crystal	symmetry	system	method	remark	volume per atom [Å3/atom]	experiment
AgCo₂Al₃	P4/mmm	-	GGA-PBEsol	-	12.8	-
ordered SbN₂Se₁.₅S₀.₅	Cm	-	rVV10	-	25.3	-
LaPt₃Al₂	P6/mmm	-	r²SCAN	-	18.1	-
ordered In₀.₄Ga₀.₆As₀.₄Sb₀.₆	R3m	-0.5% equibiaxial strain in (101̄0)	HSE	-	28.6	-
Cs₂TaOBr₃Cl₂	Fmm2	-	r²SCAN	-	33.3	-
ordered NaCd₀.₅Zn₁.₅Al₀.₅Ga₀.₅Te₄	P1	-	MACE-MPA-0 (machine-learned potential)	-	33.4	-
ScAl2Si2	P-3m1	-	DFT-LDA	-	17.6	-
AuGaSTe	Cc	-	HSE	-	26.9	-
Ca₄AsSbO	I4mm	-	PBEsol+D3	-	23.2	-
ZnHg3Se4	Amm2	-	Stillinger-Weber (force field)	-	26.7	-
Sn4Si3C	P3m1	+2.25% biaxial strain in the (0001) plane	GGA-PBEsol	-	24.9	-
SnPbGe₂Si₈	P1	-	GGA-PBEsol	doubtful: it relaxed to a cell whose proportions differ from the given one's by over 8%	22.8	-
Mg3CdSe2Te2	R3m	-	r2SCAN+SOC	-	30.5	-
tetragonal YC₂	I4/mmm	+2% equibiaxial strain in (001)	r²SCAN	-	14.5	unstrained YC2 (I4/mmm): volume = 13.95 Å³/atom (diffraction)
Pb₂CaAsBr₂Cl	P4/mmm	-	LAK	-	32.9	-
Zr2TeSe3Cl4	Cm	-	r2SCAN+D3(BJ)	-	26.0	-
Sr₃ZrAl₂O₉	P3̄m1	-	optB88-vdW	-	12.3	-
AgCu5	P4/mmm	at 5 GPa	HSE	-	12.5	-
MgCdS2	R3m	-0.75% biaxial strain in the (0001) plane	PBEsol+D3(BJ)	-	23.1	-
Cu₄SnPbTe₆	Cm	-	GGA-PBEsol	-	28.4	-
Ca₂PdAu	Fm3̄m	-	MS2	-	22.7	-
Be₃ZnS₂Se₂	R3m	-1.5% equibiaxial strain in (0001)	r²SCAN	-	16.7	-
Sc3SiC	Pm-3m	-	MACE-MPA-0 (machine-learned potential)	-	17.2	-
ordered BeZn₁.₅Cd₀.₅Se₂Te	P1	-	GGA-PBEsol	-	22.9	-
Cu3Pd	R-3m	-	GGA-PBEsol	-	12.4	Cu3Pd (P4/mmm): volume = 12.50 Å³/atom (diffraction)
NbPtGa	F4̄3m	-	DFT-LDA	-	17.5	-
LuGa₄N₅	I4/m	-	GGA-PBEsol	-	10.3	-
Cd5S4Se	Cm	+4.5% uniaxial strain along [010]	GGA-PBEsol	-	25.6	-
Ti₃Zn₂Ga	P4/mmm	-1.5% equibiaxial strain in (001)	r2SCAN+SOC	-	15.1	-
Hf₂Si	I4/mcm	+1% [110] uniaxial strain	PET-MAD-S 1.6 (machine-learned potential)	-	18.7	-
Ga3BP4	P-4m2	+2.25% biaxial strain in the (001) plane	rSCAN	-	18.4	-
BeZnSe2	P-4m2	-	r2SCAN+D3(BJ)	-	19.5	-